First-principles data

optB88-vdW predicts that In3Al2P2Bi3 (R3m) has a volume per atom of 32.0 Å3/atom.

mBEEF predicts that SrCuH3 (Cmc21, No. 36) (at 10 GPa) has a volume per atom of 10.7 Å3/atom.

SevenNet-0 (machine-learned potential) gives Mg2TeO5 (Cmcm, No. 63) a volume per atom of 12.6 Å3/atom.

vdW-DF3-opt1 gives Sc3Pt2Al (Immm, No. 71) a volume per atom of 18.5 Å3/atom.

LDA predicts that ordered In0.8Ga0.2As0.2Sb0.8 (Imm2, No. 44) (-1.2% biaxial strain in the (001) plane) has a volume per atom of 30.9 Å3/atom.

GGA-PBEsol predicts that Nb2MoCo (P4/mmm) (+2.4% uniaxial strain along [001]) has a volume per atom of 15.3 Å3/atom.

HSE gives MgZr3N4 (I4/mmm, No. 139) a volume per atom of 11.5 Å3/atom.

GGA-PBEsol predicts that InB3P2Sb2 (P3m1, No. 156) has a volume per atom of 17.8 Å3/atom.

r²SCAN predicts that ordered Ga0.5Al0.5BSb2 (Amm2, No. 38) has a volume per atom of 23.4 Å3/atom.

GGA-PBEsol predicts that KCdYF6 (P312, No. 149) has a volume per atom of 18.5 Å3/atom.

r²SCAN predicts that LaZrPd2Sb2 (P-3m1) has a volume per atom of 22.7 Å3/atom.

SevenNet-l3i5 (machine-learned potential) gives ScPdCuGe2 (I-4m2) (-3.6% biaxial strain in the (001) plane) a volume per atom of 16.1 Å3/atom.

GGA-PBEsol gives Ni2Al (Cmc21, No. 36) a volume per atom of 11.6 Å3/atom.

GFN1-xTB (tight binding) gives B4N2AsP (Pm, No. 6) (at 1.5 GPa) a volume per atom of 9.1 Å3/atom.

PET-MAD-S 1.6+D3(BJ) (machine-learned potential) gives In4BAs2PSb2 (Cm, No. 8) a volume per atom of 26.2 Å3/atom.

Experimentally, unstrained ZnS (F-43m) has a volume of 19.09 Å³/atom (diffraction). PET-MAD-S 1.6 (machine-learned potential) gives zinc-blende ZnS (+0.8% biaxial strain in the (110) plane) a volume per atom of 19.8 Å3/atom.